Calculated properties

[r2SCAN meta-GGA] β-lead monoxide in Pbcm, no. 57: formation enthalpy = -1.24 eV/atom [experiment: formation enthalpy -217.3 kJ/mol (massicot, 298 K)]
[r2SCAN+rVV10] tetragonal Zr5RuSn2 in I4/mcm, no. 140: formation enthalpy = -0.55 eV/atom
[r2SCAN+rVV10] Li4Zn7Ge3P10 in C2: formation enthalpy = -0.42 eV/atom
[r2SCAN meta-GGA] tetragonal La2YAl in P4/mmm, no. 123: formation enthalpy = -0.20 eV/atom
[r2SCAN+rVV10] monoclinic PbICl3 in C2/m, no. 12: formation enthalpy = -0.93 eV/atom
[r2SCAN meta-GGA] rhombohedral MgGa2GeO6 in R3, no. 146: formation enthalpy = -2.19 eV/atom
[r2SCAN meta-GGA] K3(NO2)2I in C2/m: formation enthalpy = -1.11 eV/atom
[r2SCAN+rVV10] orthorhombic Na4In2H in Cmmm, no. 65: formation enthalpy = -0.18 eV/atom
[r2SCAN+rVV10] trigonal Sn2SeBr2 in P-3m1, no. 164: formation enthalpy = -0.63 eV/atom
[r2SCAN+rVV10] hexagonal zirconium trichloride (ZrCl3) in P6_3/mcm, no. 193: formation enthalpy = -2.11 eV/atom [experiment: ZrCl3 (phase not stated): formation enthalpy -171 kcal/mol (298 K)]
[r2SCAN+U] trigonal Li7Mn2O6F3 in P-31m, no. 162: formation enthalpy = -2.52 eV/atom
[r2SCAN meta-GGA] YBe2Al2 in P4/nmm: formation enthalpy = -0.29 eV/atom
[r2SCAN meta-GGA] PrCd2 in P6/mmm: formation enthalpy = -0.41 eV/atom [experiment: formation enthalpy -138 kJ/mol, or -0.4768 eV/atom (powder, 298 K, solution calorimetry in liquid Sn)]
[r2SCAN meta-GGA] tetragonal Zr2Ir in I4/mcm, no. 140: formation enthalpy = -0.73 eV/atom
[r2SCAN+rVV10] tetragonal LaAuBi2 in P4/nmm, no. 129: formation enthalpy = -0.74 eV/atom
[r2SCAN meta-GGA] monoclinic ordered SrGeSe0.5S1.5 in Cc, no. 9: formation enthalpy = -1.37 eV/atom